Computed values

According to PBEsol, hexagonal diamond Si (space group P63/mmc) has a computed VBM–CBM gap of 0.3 eV. In experiments on it, the band gap is 1.2 eV (4-layer polytype, optical transmission).

According to HSE06@PBE, SrAgTeF (space group P4/nmm) (on the lattice of BaAgTeF) has a computed VBM–CBM gap of 2.0 eV.

At the SCAN level, InGa2AlAs4 (space group P-4m2) (on the lattice of InGa2AlP4) shows a computed VBM–CBM gap of 1.3 eV.

According to vdW-DF-cx, the Ta-Ti-W compound TaTiW$_2$ (space group P4/mmm) has a computed VBM–CBM gap of 0.0 eV.

According to PBEsol, the titanium aluminum germanide Ti$_3$AlGe (space group Pm$\bar{3}$m) has a computed VBM–CBM gap of 0.0 eV.

According to PBE+D3(BJ), B$_2$NP (space group Amm2) (-3% uniaxial strain along [100]) has a computed VBM–CBM gap of 0.0 eV.

At the r2SCAN level, half-Heusler LiZnAs (space group F-43m) shows a computed VBM–CBM gap of 1.3 eV. Experiment gives it a band gap of 1.51 eV (300 K, optical absorption edge).

At the PBEsol0 level, RbICl$_2$ (space group R$\bar{3}$m) shows a computed VBM–CBM gap of 3.8 eV.

At the WC level, K2Te (space group Fm-3m) shows a computed VBM–CBM gap of 2.2 eV.

According to PBEsol, K3AuO (space group Pm-3m) has a computed VBM–CBM gap of 0.5 eV.

According to PBEsol, YAlN2 (space group P3m1) (at 6 GPa) has a computed VBM–CBM gap of 1.8 eV.

At the r2SCAN level, D022 TaAl3 (space group I4/mmm) (at 9 GPa) shows a computed VBM–CBM gap of 0.0 eV. Experiment gives TaAl3 (I4/mmm) at ambient pressure a band gap of 0 eV (metallic, no gap).

At the PBEsol level, ordered Cd$_{0.5}$Zn$_{0.5}$S (space group P$\bar{4}$m2) shows a computed VBM–CBM gap of 1.4 eV.

According to HSE06, ordered Sc$_{0.75}$Ga$_{0.25}$N (space group Cm) has a computed VBM–CBM gap of 2.4 eV.

At the PBEsol level, defect chalcopyrite CdGa$_2$Se$_4$ shows a computed VBM–CBM gap of 1.4 eV. In experiments on it, the band gap is 2.43 eV (defect chalcopyrite, 298 K).

At the HSE06 level, pyrite-type RhTe$_2$ shows a computed VBM–CBM gap of 0.0 eV. In the lab, it shows a band gap of 0 eV (a metal, no gap).

At the LDA level, BN (space group F-43m) (+2% biaxial strain in the (111) plane, other dimensions held) shows a computed VBM–CBM gap of 4.3 eV. In the lab, unstrained BN (zincblende, F-43m) shows a band gap of 6.4 eV (300 K, indirect).

According to WC, villiaumite (NaF) (-0.5% biaxial strain in the (001) plane) has a computed VBM–CBM gap of 6.3 eV. As measured, unstrained NaF (NaCl structure, Fm-3m) has a band gap of 12.0 eV (approximate value).

According to HSE06@PBE, rhombohedral LaAlO$_3$ (space group R$\bar{3}$c) (at 3 GPa) has a computed VBM–CBM gap of 5.9 eV. Experiment gives LaAlO3 (R-3c) at ambient pressure a band gap of 5.6 eV (single crystal, optical measurement).

At the B3LYP level, cubic Li3Bi (space group Fm-3m) shows a computed VBM–CBM gap of 1.4 eV. Measurements on it find a band gap of 0.7 eV (thermal gap).

According to HSE06, alpha-CsCl (space group Pm$\bar{3}$m) (at 6 GPa) has a computed VBM–CBM gap of 6.2 eV. In the lab, CsCl (CsCl type, Pm-3m) at ambient pressure shows a band gap of 8.3 eV (mostly low-temperature values).

According to GW (G₀W₀@PBE), antifluorite K$_2$Se has a computed VBM–CBM gap of 3.8 eV.

At the r2SCAN level, Ta2NbCN2 (space group P-6m2) shows a computed VBM–CBM gap of 0.0 eV.

At the SCAN level, the zirconium tantalum boride Zr$_2$TaB$_6$ (space group R$\bar{3}$m) shows a computed VBM–CBM gap of 0.0 eV.

At the GW (G₀W₀@PBE) level, MgO (space group Fm-3m) (+2.4% biaxial strain in the (001) plane) shows a computed VBM–CBM gap of 6.7 eV. Measurements on unstrained MgO (rock salt, Fm-3m) find a band gap of 7.7 eV.

At the WC level, rock-salt YAs (space group Fm-3m) shows a computed VBM–CBM gap of 0.0 eV.

According to PBE, β-PbF$_2$ has a computed VBM–CBM gap of 4.3 eV. Experiment gives PbF2 (Fm-3m) a band gap of 5.0 eV (CaF2 type, approximate).

According to LDA, ordered CdTe$_{0.25}$S$_{0.75}$ (space group P$\bar{4}$3m) has a computed VBM–CBM gap of 0.6 eV.

According to PBE0, rock-salt CaO has a computed VBM–CBM gap of 6.5 eV. When it is measured, the band gap is 6.9 eV (direct, optical).

At the PBE level, the yttrium gallium nitride YGaN$_2$ (space group P$\bar{4}$m2) shows a computed VBM–CBM gap of 0.4 eV.

According to revPBE, delta′-LiAl3 (space group Pm-3m) has a computed VBM–CBM gap of 0.0 eV.

According to PBEsol, fluorite-type PtAl$_2$ (+4.5% biaxial strain in the (110) plane) has a computed VBM–CBM gap of 0.0 eV. In experiments on unstrained PtAl2 (Fm-3m), the band gap is 0 eV (a metal, no gap).